With r2SCAN+rVV10, we obtain for monoclinic C2CoN2S2 (space group C2/m, monoclinic) a cell parameter a of 10.53 Å, a lattice constant b of 3.683 Å, a lattice parameter c of 6.030 Å, a mass per unit volume of 2.577 g/cm3, a mean nearest-neighbor separation of 1.417 Å and a conventional unit cell angle β of 105.1 deg. In experiments on C2CoN2S2 (C2/m), a = 10.612, b = 3.709, c = 6.14 Å (1.5 K, neutron powder diffraction, on the paper's own axes) and the density is 1.955 g/cm³.

With r2SCAN, we obtain for hexagonal NaPRb2 (space group P63/mmc, hexagonal) a cell parameter a of 5.301 Å, a lattice parameter c of 11.14 Å, a mass per unit volume of 2.756 g/cm3, a mean nearest-neighbor separation of 3.306 Å and a mean interatomic distance between rubidium and its 11 nearest neighbouring atoms of 3.599 Å.

With r2SCAN, we obtain for tetragonal Al3NbPd2 (space group P4/mmm, tetragonal) a cell parameter a of 2.961 Å, a lattice parameter c of 10.27 Å, a mass per unit volume of 7.129 g/cm3 and a mean nearest-neighbor separation of 2.660 Å.

With HSE06, we obtain for ottemannite (Sn2S3) (space group Pnma) (+1% uniaxial strain along [010]) a cell parameter a of 9.207 Å, a lattice constant b of 3.779 Å, a lattice parameter c of 14.55 Å, a mass per unit volume of 4.378 g/cm3, a mean nearest-neighbor separation of 2.551 Å and a distance from sulfur to the closest atom in its first coordination shell of 2.505 Å. Experimentally, Sn2S3 (Pnma) has a = 8.864, b = 3.747, c = 14.02 Å (diffraction, on the paper's own axes). Experimentally, unstrained Sn2S3 (ottemannite, Pnma) has a density of 4.806 g/cm³ (calculated from X-ray cell).

With r2SCAN, we obtain for rhombohedral COZr2 (space group R-3m, rhombohedral) a cell parameter a of 3.282 Å, a lattice parameter c of 16.29 Å, a mass per unit volume of 6.901 g/cm3, a mean nearest-neighbor separation of 2.300 Å, a distance from zirconium to the closest atom in its first coordination shell of 2.268 Å and a longest Zr–X distance (X = first-shell neighbor) of 2.397 Å.

Calculations on tetragonal CaRuY2 (space group P4/mmm, tetragonal) with r2SCAN yield a cell parameter a of 3.450 Å, a lattice parameter c of 9.594 Å, a mass per unit volume of 4.638 g/cm3 and a mean nearest-neighbor separation of 3.062 Å.

Calculations on VNi6Bi (space group P4/mmm) (-2% biaxial strain in the (001) plane) with r2SCAN yield a cell parameter a of 3.586 Å, a lattice parameter c of 7.505 Å, a mass per unit volume of 10.53 g/cm3, a mean nearest-neighbor separation of 2.475 Å, a distance from bismuth to the closest atom in its first coordination shell of 2.536 Å and a longest Bi–X distance (X = first-shell neighbor) of 2.743 Å.

With r2SCAN, we obtain for monoclinic Si4Ti3Zr (space group Cm, monoclinic) (+2% strain applied along the [100] axis) a cell parameter a of 7.326 Å, a lattice constant b of 7.224 Å, a lattice parameter c of 5.090 Å, a mass per unit volume of 4.588 g/cm3, a mean nearest-neighbor separation of 2.493 Å and a distance from zirconium to the closest atom in its first coordination shell of 2.619 Å.

With r2SCAN, we obtain for orthorhombic GaPtSn2Sr (space group Fmm2, orthorhombic) a cell parameter a of 6.649 Å, a lattice constant b of 6.662 Å, a lattice parameter c of 10.92 Å, a mass per unit volume of 8.101 g/cm3, a mean nearest-neighbor separation of 2.738 Å and a mean interatomic distance between strontium and its 17 nearest neighbouring atoms of 3.602 Å.

Calculations on triclinic La4Na2OS11Ta2 (space group P1, triclinic) with r2SCAN yield a cell parameter a of 6.510 Å, a lattice constant b of 7.265 Å, a lattice parameter c of 9.626 Å, a mass per unit volume of 4.859 g/cm3, a mean nearest-neighbor separation of 2.480 Å and a distance from lanthanum to the closest atom in its first coordination shell of 2.469 Å.

Calculations on rhombohedral Co2Ge2Ni (space group R3m, rhombohedral) with r2SCAN yield a cell parameter a of 3.879 Å, a lattice parameter c of 13.54 Å, a mass per unit volume of 9.086 g/cm3, a mean nearest-neighbor separation of 2.350 Å, a distance from nickel to the closest atom in its first coordination shell of 2.353 Å and a longest Ni–X distance (X = first-shell neighbor) of 2.964 Å.

Calculations on rhombohedral AlInN7Sc5 (space group R3m, rhombohedral) with r2SCAN yield a cell parameter a of 3.164 Å, a lattice parameter c of 53.86 Å, a mass per unit volume of 4.958 g/cm3 and a mean nearest-neighbor separation of 2.218 Å.

With r2SCAN, we obtain for orthorhombic NbW2 (space group Cmcm, orthorhombic) a cell parameter a of 3.201 Å, a lattice constant b of 13.64 Å, a lattice parameter c of 4.534 Å, a mass per unit volume of 15.45 g/cm3, a mean nearest-neighbor separation of 2.738 Å and a distance from niobium to the closest atom in its first coordination shell of 2.775 Å.

Calculations on rhombohedral AlAs3Ga4N2 (space group R3m, rhombohedral) (-0.5% equibiaxial strain in (0001)) with r2SCAN yield a cell parameter a of 3.675 Å, a lattice parameter c of 45.59 Å, a mass per unit volume of 5.219 g/cm3, a mean nearest-neighbor separation of 2.141 Å, a distance from aluminum to the closest atom in its first coordination shell of 1.872 Å and a longest Al–X distance (X = first-shell neighbor) of 1.872 Å.

With HSE06, we obtain for monoclinic Pb5SnTe6 (space group C2/m, monoclinic) (+0.75% equibiaxial strain in (100)) a cell parameter a of 7.906 Å, a lattice constant b of 13.87 Å, a lattice parameter c of 8.011 Å, a mass per unit volume of 7.714 g/cm3, a mean nearest-neighbor separation of 3.229 Å and a distance from tellurium to the closest atom in its first coordination shell of 3.208 Å.

With r2SCAN+D3(BJ), we obtain for bismuthinite (bismuth sulfide) a cell parameter a of 11.36 Å, a lattice constant b of 3.982 Å, a lattice parameter c of 11.07 Å, a mass per unit volume of 6.822 g/cm3, a mean nearest-neighbor separation of 2.653 Å and an avg. NN distance (S) of 2.662 Å. As measured, Bi2S3 (Pnma) has a = 11.322 Å (powder X-ray diffraction, on the paper's own axes) and a density of 6.8 g/cm³ (bismuthinite).